{"compound": "SnCuO2", "space_group": "P4mm, #99", "system": "point defect Cd_Cu, 1 of 8 replaced", "method": "LDA", "remark": "doubtful: it includes the strain energy of another functional's geometry", "substitution energy [eV]": -1.06}
{"compound": "MgHg2Te3", "space_group": "I-4m2", "system": "(100) surface, 6.9 Å film", "method": "HSE06@PBE", "electron affinity [eV]": 3.79}
{"compound": "iron(II) iodide", "space_group": "P-3m1, #164", "system": "ultrathin sheet, 4L", "method": "r²SCAN", "remark": "not the ground state", "work function [eV]": 4.99}
{"compound": "Na2ZnGeO4", "space_group": "C2/m, #12", "system": "point defect Cu_Zn, 1 of 4 replaced", "method": "GGA-PBE", "substitution energy [eV]": 1.89}
{"compound": "ordered Hf0.8Zr0.2Se2", "space_group": "C2/m, #12", "method": "r²SCAN", "calculated band gap [eV]": 0.77}
{"compound": "SiGe", "space_group": "P63mc", "system": "Pb substituting for Ge (site 1 of 2), 1 in 16", "method": "GGA-PBEsol", "lattice constant a [Å]": 3.945, "lattice constant c [Å]": 12.95, "mean distance from the doped site to its 4 nearest neighbours [Å]": 2.585, "change in volume per atom [%]": 1.909}
{"compound": "ordered Mg0.6Zn0.4O", "space_group": "C2/m, #12", "system": "(100) face, film thickness 17.5 Å", "method": "PBE+D3(BJ)", "remark": "doubtful: it includes the strain energy of another functional's geometry", "surface energy [J/m2]": 3.00}
{"compound": "niobium monoxide", "space_group": "Pm-3m, #221", "system": "point defect Ta_Nb, 1 of 12 replaced", "method": "r²SCAN", "lattice constant a [Å]": 4.217, "mean distance from the doped site to its 4 nearest neighbours [Å]": 2.094, "change in volume per atom [%]": -0.003}
{"compound": "sodium perrhenate", "space_group": "C2/c, #15", "system": "point defect V_Na⁰, 24-site supercell", "method": "GGA-PBEsol", "remark": "doubtful: it relaxed to a cell whose proportions differ from the given one's by over 8%", "net spin moment of the cell [μB]": 0.999, "largest spin moment on one atom [μB]": 0.066}
{"compound": "RhNiAs", "space_group": "P4/nmm, #129", "system": "(100) face, film thickness 7.1 Å", "method": "LDA", "remark": "doubtful: it includes the strain energy of another functional's geometry", "surface energy [J/m2]": 2.09}
{"compound": "InAlO3", "space_group": "R3c, #161", "system": "(11-20) face, film thickness 5.2 Å", "method": "GGA-PBE", "ionization potential [eV]": 6.35}
{"compound": "silicon-I", "system": "(110) face, film thickness: 3.9 Å, termination: H", "method": "GGA-PBEsol", "remark": "doubtful: it includes the strain energy of another functional's geometry", "surface energy relative to the bulk and H2 molecules [J/m²]": 0.169}
{"compound": "alpha-tin monoxide", "space_group": "P4/nmm, #129", "method": "optB88-vdW", "volume [Å³/atom]": 19.2, "experiment": "volume = 17.46 Å³/atom (diffraction)"}
{"compound": "CaZn5", "space_group": "P6/mmm, #191", "method": "GGA-PBE", "remark": "doubtful", "density of states within about 0.4 eV of the Fermi level [states/eV per atom]": 0.352}
{"compound": "TaNbSi2C4", "space_group": "P3m1, #156", "method": "GGA-PBE", "density of states within about 0.4 eV of the Fermi level [states/eV per atom]": 0.371}
{"compound": "Bi3Se2S", "space_group": "P-3m1, #164", "system": "(11-20) face, film thickness 9.0 Å", "method": "GGA-PBE", "remark": "doubtful: it includes the strain energy of another functional's geometry", "surface energy [J/m2]": 0.33}
{"compound": "ordered WTe1.5S0.5", "system": "ultrathin sheet", "method": "GGA-PBE", "remark": "doubtful", "electron affinity [eV]": 4.57}
{"compound": "tantalum nitride", "space_group": "P6_3/mmc, #194", "system": "(10-10) face, film thickness 10.1 Å", "method": "r²SCAN", "density of states within about 0.2 eV of the Fermi level [states/eV per atom]": 0.266}
{"compound": "BaClBr", "space_group": "P4/nmm, #129", "system": "point defect V_Br⁰, 24-site supercell", "method": "LDA", "remark": "doubtful: a missing or small moment may come from starting with too little spin, or none", "net spin moment of the cell [μB]": 0.000, "largest spin moment on one atom [μB]": 0.000}
{"compound": "ordered Sn0.5Ge0.5Se", "space_group": "Pmc2_1, #26", "system": "ultrathin sheet, 1-layer", "method": "LDA", "remark": "doubtful", "ionization potential [eV]": 5.06}
{"compound": "ordered Ga0.2Al0.8As", "space_group": "Imm2, #44", "method": "PET-OMat-S+D3(BJ) (machine-learned potential)", "lowest optical phonon at the zone centre (negative if imaginary) [cm⁻¹]": 66.24}
{"compound": "AgCuClBr", "space_group": "P3m1, #156", "system": "(11-20) face, film thickness 4.0 Å", "method": "GGA-PBEsol", "surface energy [J/m2]": 0.12}
{"compound": "TaNbAsP", "space_group": "Imm2, #44", "system": "(010) face, film thickness 6.8 Å", "method": "PET-OMat-S (machine-learned potential)", "surface energy [J/m2]": 2.39}
{"compound": "ZrTiH2", "space_group": "Pmmm", "system": "neutral Zr vacancy, 32-atom cell", "method": "r2SCAN+D3(BJ)", "density of states within about 0.4 eV of the Fermi level [states/eV per atom]": 0.554}